Pd2Fe3Re3 [Amm2, orthorhombic] was studied in PBE, where its density of states N(E) averaged over approximately EF ± 0.2 eV equals 0.904 states/eV per atom, its spin polarization near the Fermi level equals 16.51 % and its maximum local spin moment equals 2.004 Bohr magnetons.
Within r²SCAN+D3(BJ), γ-Si3N4 (under biaxial strain of +1.5% in the (001) plane) is found to have an average electron effective mass of 0.38 m0. Experimentally, Si3N4 (amorphous) has an electron mass of 0.5 m_e (film, approximate value).
Within LDA, IrWO4 [P-6m2, hexagonal] is found to have a density of states N(E) averaged over approximately EF ± 0.2 eV of 0.945 states/eV per atom.
ordered Mg0.5Zn0.5H2O2 [P2/m, monoclinic] (under biaxial strain of +2.4% in the (100) plane) was studied in GW (G₀W₀@PBE), where its calculated lowest direct band-gap energy E_dir equals 5.539 eV.
Within r2SCAN, Sr4AlNbO8 [C2/m] (remark: doubtful) is found to have a harmonic average of the effective mass of holes over crystal directions of 3.377 m0.
AlB3N2P2 [Pmm2, orthorhombic] was studied in rev-vdW-DF2, where its V/N equals 13.0 A^3/atom.
L12 ZnPt3 [Pm-3m, cubic] was studied in CHGNet 0.3.0 (machine-learned potential), where its V/N equals 15.2 A^3/atom. Experiment gives it a volume of 14.75 Å³/atom (diffraction).
NbHf3O8 [P2/m, monoclinic] was studied in r2SCAN, where its V/N equals 12.4 A^3/atom.
Within PET-OMat-S (machine-learned potential), TiVCN [R3m] is found to have a V/N of 9.4 A^3/atom.
Ta2ScYO8 [P2, monoclinic] was studied in PBEsol, where its calculated VBM–CBM gap equals 4.01 eV.
Within r2SCAN, LiNbS3 [R3c] (-4.5% biaxial strain in the (0001) plane) is found to have a harmonic average of the effective mass of holes over crystal directions of 0.616 m0, a strain-induced change in total energy of 25.36 meV/atom and a mean biaxial stress (tension positive) of -4.856 GPa.
ZrGeSi4N8 [Pm, monoclinic] (uniaxially strained by +2% along [001]) was studied in mBJ, where its calculated lowest direct band-gap energy E_dir equals 3.243 eV.